Calculated properties

compound & symmetry & functional & ΔH$_{f}$ [eV/atom] & measured \\
\hline
calcite-type ferric borate & - & r2SCAN meta-GGA & -2.12 & - \\
CsCl-type RuGa & - & HSE06 hybrid DFT & -0.44 & formation enthalpy = -0.3669 eV/atom (powder, high-temperature direct synthesis calorimetry) \\
Th3P4-type Nd$_{3}$Te$_{4}$ & - & rVV10 & -1.39 & - \\
Ba$_{3}$Bi$_{2}$TeO$_{9}$ & P-3c1 & BLYP & -1.92 & - \\
CsOs2O6 & Fd-3m & HSE06+D3 & -1.10 & - \\
monoclinic Berthollet's salt & - & r2SCAN+D4 & -0.85 & formation enthalpy = -397.73 kJ/mol, or -0.82444 eV/atom (298.15 K) \\
Ba2In2Se5 & Pbca & RPBE & -1.24 & - \\
BaGa$_{2}$Si$_{2}$O$_{8}$ & C2/c & DFT-LDA & -2.85 & - \\
Na$_{2}$CdSnS$_{4}$ & C2 & RPBE & -0.79 & - \\
spinel cadmium selenochromite & - & LAK & -0.84 & - \\
fct iron platinum & - & r2SCANh & -0.43 & formation enthalpy = -45.9 kJ/mol (give or take 0.02) \\
RbTi2(PO4)3 & R-3c & vdW-DF2 & -2.69 & - \\
Ag$_{7}$PbP$_{3}$S$_{12}$ & P2$_{1}$/c & r2SCAN+rVV10, corrected for spin-orbit coupling & -0.29 & - \\
T′-phase neodymium copper oxide & - & r2SCAN+D4 & -2.87 & - \\
cubic gadolinium(III) oxide & - & vdW-DF-cx & -3.60 & formation enthalpy = -1820 kJ/mol \\
GdRh$_{2}$Si$_{2}$ & I4/mmm & BEEF-vdW & -1.07 & - \\